DFT results

MoReS4 (C2/m), freestanding sheet, 5 layers | PBE+D3(BJ) | D(E) averaged from about 0.2 eV below to about 0.2 eV above EF 0.453 states/eV per atom
CoNi3Si8 (Pmmm), neutral Si vacancy (next to 4 Ni), 24-atom cell, from the pure elements | LDA (remark: doubtful: it includes the strain energy of another functional's geometry) | formation enthalpy 1.7 eV
thorium oxysulfide (ThOS) (P4/nmm), (100) facet, 5.9 Å film | PET-MAD-S 1.6 (machine-learned potential) | γ_surf 1.2 J/m2
TaNbC2 (R-3m), Nb-site Mo, 1 in 7 | PBE | a-axis length 3.164 Å | c 15.49 Å | doped-site bond distance d_avg, averaged over the 6 nearest neighbours 2.253 Å | ΔV/V (per-atom volumes) -0.514 %
lanthanum lutetium oxide (LaLuO3) (P3m1), (11-20) facet, 7.5 Å film | HSE06@PBE | EA 1.1 eV
Cs2SnPbI6 (P4/mmm) | HSE06+D3(BJ) (remark: doubtful: it includes the strain energy of another functional's geometry) | enthalpy of mixing ΔH_mix from the Pm-3m end members CsSnI3 and CsPbI3 0.371 meV atom⁻¹
tetragonal barium peroxide | PBEsol | volume per atom 16 Å3/atom; vs measured: volume 16.33 Å³/atom (diffraction)
NbMoS4 (Pmma) | GFN1-xTB (tight binding) | volume per atom 17 Å3/atom
sulvanite Cu3NbSe4 (P-43m) | PBE | a-axis length 5.732 Å; vs measured: a = 5.654 Å (powder)
hcp Al (P63/mmc) | PBE | volume per atom 17 Å3/atom; vs measured: Al (Fm-3m): volume 16.41 Å³/atom (diffraction)
wurtzite cadmium(II) oxide (P6_3mc), Cd-site In, under -1% of biaxial strain in the (0001) plane, 1 in 18 | PBEsol | a-axis length 3.601 Å | doped-site bond distance d_avg, averaged over the 4 nearest neighbours 2.085 Å | ΔV/V (per-atom volumes) 0.098 %
moissanite-6H (silicon carbide) | LDA | theoretical largest energy gap near the Fermi level 1.972 eV | theoretical energy of the lowest unoccupied state relative to the highest occupied state 1.972 eV; vs measured: band gap 3.0 eV (6H, 300 K)